Crystal	Symmetry	Case	observed	Theory	Remark	Volume [Å^3/atom]
Li$_2$N$_2$O$_3$S$_3$	C2	-1% uniaxial strain along [100]	-	DFT (LDA)	-	13
Co3PtGeSi3	R3	-2.4% biaxial strain in the (0001) plane	-	DFT-PBE	-	12
PtSn$_4$	Ccce	+3% uniaxial strain along [001]	unstrained PtSn4 (Ccce): volume 23.39 Å³/atom (diffraction)	PET-MAD-S 1.6 (machine-learned potential)	-	24
B$_2$NP	Cmm2	at 4 GPa	-	r2SCAN+D3(BJ)	-	12
Cu2ZnGeTe4	I-42m	-	-	DFT (LDA)	-	26
NTc	Pm-3m	-	-	PET-MAD-S 1.6 (machine-learned potential)	-	11
GeHfO$_8$Si$_2$	Immm	-	-	RPBE	-	10
Bi$_3$S$_2$Sb$_3$Se$_4$	P3m1	at 3 GPa	-	rev-vdW-DF2	-	26
GaIn$_3$Se$_2$Te$_2$	P3m1	-	-	r2SCAN+D3(BJ)	-	31
Au$_2$O$_4$Zn	I4$_1$/amd	-	-	MACE-MPA-0 (machine-learned potential)	-	15
Nb$_2$Si$_4$TiZr	Pmm2	-	-	PET-OMat-S (machine-learned potential)	-	16
N$_2$SiZn	P3m1	+2.25% biaxial strain in the (0001) plane	-	MACE-MPA-0 (machine-learned potential)	-	11
Mo$_3$N$_4$W	P-3m1	+1.5% biaxial strain in the (0001) plane	-	DFT-PBE	-	10
SnHgSe2	P-6m2	-	-	r2SCAN+rVV10	-	35
GeN$_2$Zn	P2$_1$/c	+1.5% biaxial strain in the (001) plane	unstrained GeN2Zn (Pna21): volume 11.40 Å³/atom (diffraction)	DFT-PBEsol	-	12
MnMoN	C2/c	-	-	DFT-PBE	-	11
LaRu$_3$Si$_2$	P6/mmm	-2.4% biaxial strain in the (0001) plane	unstrained LaRu3Si2 (P63/m): volume 16.55 Å³/atom (diffraction)	DFT (LDA)	-	16
LaMn2Pt2As6	C2/c	-	-	DFT-PBE	-	19
Hg$_2$Te$_3$Zn	I-4m2	-	-	DFT (r2SCAN)	-	33
As$_4$Fe$_4$KSr	C2/m	-0.5% uniaxial strain along [001]	-	DFT-PBE	-	19
9R Li	R-3m	-1% uniaxial strain along [0001]	unstrained Li (R-3m): volume 21.06 Å³/atom (20 K, diffraction)	PET-MAD-S 1.6 (machine-learned potential)	-	21
Al$_5$PSb$_4$	R3m	-	-	PBE+D3	-	28
MgO$_4$S	F-43m	at 1.5 GPa	MgO4S (Pnma) at ambient pressure: volume 11.35 Å³/atom (diffraction)	DFT-PBEsol	-	20
A15 GaV$_3$	-	spins ferromagnetic	-	DFT-PBEsol	doubtful	13
Al$_2$FeLa$_3$O$_9$	P4/mmm	-3% biaxial strain in the (001) plane	-	DFT-PBEsol	-	10
N$_4$Ta$_3$W$_3$	P4mm	+1.5% uniaxial strain along [001]	-	PET-OMat-S (machine-learned potential)	-	12
AlB7N6Sb2	Pm	-	-	optB88-vdW	-	14
TaP	P-6m2	-1.2% biaxial strain in the (0001) plane	-	DFT (r2SCAN)	-	16
Cu2Al3	P-3m1	+1.6% biaxial strain in the (0001) plane	-	EAM (force field)	-	16
hcp Fe	P6$_3$/mmc	+1.5% uniaxial strain along [11-20]	unstrained Fe (Im-3m): volume 11.70 Å³/atom (8 K, diffraction)	PW91	doubtful	10
O$_6$Sr$_2$TiZr	Amm2	at 4 GPa	-	PET-OMat-S (machine-learned potential)	-	13
Si$_4$V$_3$Zr	Pmm2	-	-	PET-OMat-S (machine-learned potential)	doubtful: it relaxed to a cell whose proportions differ from the given one's by over 8%	15